First-principles data

DFT-PBE run on MgMnSe2 [Cm] finished: distance from selenium to the closest atom in its first coordination shell = 2.543 Å, maximum first-shell Se–neighbour separation r_max = 2.607 Å
DFT-PBEsol run on Hf₂PtGa [Pmmm] finished: formation energy = -0.70 eV per atom
MACE-MPA-0 (machine-learned potential) run on Ir2Co5Ni [C2/m], +1.6% uniaxial strain along [100], other dimensions held finished: elastic strain energy = 3.855 meV per atom, uniaxial stress σ (positive in tension) = 6.229 GPa
WC run on BaS₃ (barium trisulfide) [P4̄2₁m] finished: calculated energy band gap = 1.29 eV; vs experiment: BaS3 (P-421m): band gap = 2.51 eV (nanostructure, diffuse reflectance)
DFT-r2SCAN run on Si3GeO8 [Pmmm] finished: mass density = 4.819 g cm⁻³, mean distance to the closest neighbouring atom = 1.781 Å, a-axis lattice constant = 2.724 Å, unit cell dimension b = 5.989 Å, cell length c = 6.017 Å, ⟨d⟩ from the Si site to its 6 NNs = 1.793 Å
DFT-PBE run on Cd₂TiSnO₆ [R3], +2% biaxial strain in the (0001) plane, other dimensions held finished: calculated energy band gap = 2.01 eV
DFT-PBE run on TaNbO₅ [Pmn2₁] finished: V/N = 14.2 Å^3/atom
DFT-PBE run on V5Bi4Sb5 [P4/n] finished: net magnetic moment μ = 0.00 μB per atom